Computed values

- FeMnO8Ti4 [F-43m, no. 216]: DFT (PBEsol) V/N 11 A^3/atom
- ordered SrAl0.5In1.5S4 [Pm, no. 6]: PET-OMat-S+D3(BJ) (machine-learned potential) V/N 25 A^3/atom
- Au3NbS2Se2 [Cmm2, no. 35]: DFT (r2SCAN) V/N 27 A^3/atom
- ordered Sn0.25Ge0.5Si0.25O2 [Pm, no. 6]: DFT (r2SCAN) V/N 10 A^3/atom
- InAlPAs [P3m1]: DFT (r2SCAN) V/N 24 A^3/atom
- MoSi4Ti [F222, no. 22]: DFT (LDA) V/N 13 A^3/atom
- MnAs [Pnma]: PET-OMat-S (machine-learned potential) V/N 14 A^3/atom
- Co2Fe [P-3m1, no. 164]: DFT (PBE) V/N 11 A^3/atom
- GeSiW [Cmcm, no. 63]: DFT (PBE) V/N 15 A^3/atom
- Co3Ir [P63/mmc]: CHGNet 0.3.0 (machine-learned potential) V/N 12 A^3/atom
- rhombohedral Sb2Se3 [R-3m, no. 166]: r²SCAN+D3(BJ) V/N 27 A^3/atom [expt.: Sb2Se3 (Pnma): volume 26.92 Å³/atom (diffraction)]
- zincblende AlSb: DFT (PBEsol) V/N 29 A^3/atom [expt.: volume 28.86 Å³/atom (diffraction)]